Q: What does HSE06 give for CrLiNa2Cl6 (R3)?
A: The calculated min. direct gap is 4.06 eV.

Q: What does HSE06 give for hilgardite-type Ba2B5O9Cl?
A: The calculated min. direct gap is 6.99 eV and the calculated band-gap energy (incl. SOC) is 6.97 eV.
Experiment gives Ba2B5O9Cl (Pnn2) an optical gap of 6.56 eV (powder, 300 K, UV-vis-NIR diffuse reflectance).

Q: What does HSE06 give for indium phosphite (P63/m)?
A: The calculated min. direct gap is 6.70 eV and the calculated band-gap energy (incl. SOC) is 6.61 eV.

Task: estimate the HSE06 result for CoVO4 (Cmcm).
Answer: calculated min. direct gap 3.27 eV and calculated band-gap energy (incl. SOC) 3.11 eV

Q: What does HSE06 give for BiNiGd (F-43m)?
A: The calculated min. direct gap is 1.22 eV and the calculated band-gap energy (incl. SOC) is 0.27 eV.

Task: estimate the HSE06 result for CrSrKBr6 (P-31c).
Answer: calculated min. direct gap 3.30 eV

Task: estimate the HSE06 result for C4H14F4N2Si (P21/c).
Answer: calculated min. direct gap 8.96 eV and calculated band-gap energy (incl. SOC) 8.96 eV

Task: estimate the HSE06 result for C4H4CdN6S4 (C2/c).
Answer: calculated min. direct gap 3.74 eV and calculated band-gap energy (incl. SOC) 3.63 eV

Q: What does r²SCAN+rVV10 give for ordered Cs0.5Li0.5SrI3 (R3)?
A: The calculated min. direct gap is 4.51 eV and the calculated band-gap energy (incl. SOC) is 4.21 eV.

Task: estimate the HSE06 result for HgKCl3 (C2/m).
Answer: calculated min. direct gap 3.96 eV, calculated band-gap energy (incl. SOC) 3.94 eV and calculated smallest direct gap including spin–orbit coupling (SOC) 3.94 eV

Task: estimate the HSE06 result for AlWO4 (P21/c).
Answer: calculated min. direct gap 0.93 eV

Task: estimate the r²SCAN+U result for TlMnIn2O6 (P1).
Answer: calculated min. direct gap 0.56 eV and calculated band-gap energy (incl. SOC) 0.57 eV

Q: What does HSE06 give for NiCaTl2F6 (Fm-3m)?
A: The calculated min. direct gap is 5.23 eV and the calculated band-gap energy (incl. SOC) is 5.01 eV.

Q: What does r²SCAN+rVV10 give for C10H10N2O2 (P21/c)?
A: The calculated min. direct gap is 1.95 eV.

Q: What does HSE06 give for MgAg5SbO6 (P-31c)?
A: The calculated min. direct gap is 1.13 eV, the calculated band-gap energy (incl. SOC) is 1.12 eV and the calculated smallest direct gap including spin–orbit coupling (SOC) is 1.12 eV.

Task: estimate the GW (G₀W₀@r²SCAN) result for Ga2Si2O7 (P21/c).
Answer: calculated min. direct gap 7.20 eV, quasiparticle renormalization factor Z at the VBM 0.80, quasiparticle weight at the conduction band minimum 0.86, calculated band-gap energy (incl. SOC) 7.10 eV and calculated smallest direct gap including spin–orbit coupling (SOC) 7.20 eV